Calculated properties

formula; space group; system; method; remark; result; experiment
TiV8Mo3; P3m1; Pb-for-Mo substitution (next to 3 Mo, 1 Ti and 12 V), 1 in 9; HSE; -; substitutional energy 1.3 eV; -
TlAlI4; P21/c; neutral antisite Al on the Tl sublattice, 24-atom cell, from the pure elements; LDA; doubtful: it includes the strain energy of another functional's geometry; defect formation energy 1.5 eV; -
Ti2AlN; P63/mmc; F-for-N substitution, 1 in 8; BEEF-vdW; doubtful: it includes the strain energy of another functional's geometry; substitutional energy 0.8 eV; -
Ti3Zn2O; -; (001) slab, about 8 Å thick (on the ordered crystal's own axes), with Cr for the outermost Ti; r²SCAN; doubtful; workfunction 4.1 eV; -
Nb3MoS7Se; R3m; neutral Nb monovacancy (site 3 of 3), 36-atom cell; optB88-vdW; -; D(E) averaged from about 0.4 eV below to about 0.4 eV above EF 0.474 states/eV per atom; -
Co6BGe2; P-62m; neutral antisite B on the Ge sublattice, 27-atom cell; HSE; doubtful: the cells may be in different spin or electronic states, so their differences needn't come from the stated change; "D(E) averaged from about 0.4 eV below to about 0.4 eV above EF 0.191 states/eV per atom; spin polarization ratio near the Fermi energy -21.63 %"; -
Co3PtPd2; C2/m; -; r2SCAN+rVV10; -; total magnetic moment per atom 1.2 μ_B/atom; -
MgAu5As; P4/mmm; Ni-for-Au substitution (10-fold site), 1 in 20; r²SCAN; -; substitutional energy 0.1 eV; -
WOCl4; I4; Ta-for-W substitution, 1 in 5; LDA; doubtful: it includes the strain energy of another functional's geometry; substitutional energy -0.6 eV; -
Nb8ReN9; Cm; close pair; HSEsol; doubtful: it includes the strain energy of another functional's geometry; defect pairing energy (negative when pairing is favourable) 1.004 eV; -
Mg2Sc3Cu; P4/mmm; Li-for-Mg substitution, 1 in 8; HSE; -; substitutional energy 0.6 eV; -
half-Heusler ZrPdGe; F-43m; Sc-for-Zr substitution, 1 in 8; HSE; -; "calculated widest gap in the density of states around EF 0.793 eV; calculated gap between the highest occupied and lowest unoccupied levels 0.000 eV"; -
Ca3TaN3; Cmcm; -; HISS; -; calculated band gap 1.3 eV; -
FeAl3Si2; Pbcn; Zn substituting for Fe, 1 in 4; HSE; doubtful: it includes the strain energy of another functional's geometry; substitutional energy 2.3 eV; -
Ba3CaRh2O9; P-3m1; Al-for-Rh substitution, 1 in 4; GGA-PBEsol; -; spin polarization ratio near the Fermi energy -18.82 %; -
ScBiSe; P4/nmm; -; PET-OMAD-S (machine-learned potential); -; lowest zone-center optical phonon frequency (negative if imaginary) 41.34 cm^-1; -
Ga3Al2P2Sb3; Cm; (010) surface, 8.3 Å film; OFR2; -; electron affinity χ 4.0 eV; -
Hf3Ta2NbC6; P3m1; Zr-for-Hf substitution (site 2 of 3), 1 in 9; r²SCAN; -; "unit-cell parameter a 3.220 angstrom; c 15.78 angstrom; mean dopant–neighbour distance over the 6 closest atoms 2.318 angstrom; relative change in mean atomic volume 0.252 %"; -
HfSnSe4; P-1; -; vdW-DF-C09; -; D(E) averaged from about 0.4 eV below to about 0.4 eV above EF 0.346 states/eV per atom; -
V2CdCl6; C2/m; sheet, 2 layers; r²SCAN; not the ground state; electron affinity χ 3.2 eV; -
Cd3Se2Te; Cc; (010) surface plane, 7.6 Å film; GGA-PBEsol; -; electron affinity χ 4.2 eV; -
Te2Se; R3m; sheet, 1 layer; HSE06+D3(BJ); doubtful: it includes the strain energy of another functional's geometry; E_form 0.3 eV atom⁻¹; -
Sc4AsSe3; I4/mmm; Si-for-As substitution, 1 in 4; r²SCAN; -; D(E) averaged from about 0.4 eV below to about 0.4 eV above EF 0.473 states/eV per atom; -
RuNi3Si8; Fmmm; neutral Ni interstitial, 24-atom cell; r²SCAN; -; maximum atomic displacement in the host lattice 0.112 angstrom; -
Cd5Zn3Se2Te6; R3m; neutral Cd vacancy (site 1 of 5), 48-atom cell, from the pure elements; HSE; doubtful: it includes the strain energy of another functional's geometry; defect formation energy 2.9 eV; -
Ta2WCN2; P1; -; r²SCAN; -; "unit-cell parameter a 2.886 angstrom; lattice constant b 5.163 angstrom; c 5.228 angstrom"; -
Cu2GeTe3; Cm; Pb-for-Ge substitution, 1 in 5; r²SCAN; -; substitutional energy -0.1 eV; -
nevskite (BiSe); -; Cd-for-Bi substitution (site 2 of 3), 1 in 18; mBEEF; doubtful: it includes the strain energy of another functional's geometry; substitutional energy -0.4 eV; -
L12 Pt3Sn; -; -; LDA; doubtful: it includes the strain energy of another functional's geometry; E_form -0.4 eV atom⁻¹; formation enthalpy = -200 kJ/mol, or -0.52 eV per atom (give or take 0.022, at 298 K, by direct calorimetry)
Ti6N2O; P-31m; neutral N vacancy, 27-atom cell; LDA; -; D(E) averaged from about 0.4 eV below to about 0.4 eV above EF 0.767 states/eV per atom; -
TaPt2SSe5; P3m1; neutral interstitial Ta, 36-atom cell; sX-LDA; -; D(E) averaged from about 0.4 eV below to about 0.4 eV above EF 0.316 states/eV per atom; -
Sr3Ta4O12; Im-3; neutral interstitial O, 38-atom cell; r²SCAN; -; D(E) averaged from about 0.4 eV below to about 0.4 eV above EF 0.122 states/eV per atom; -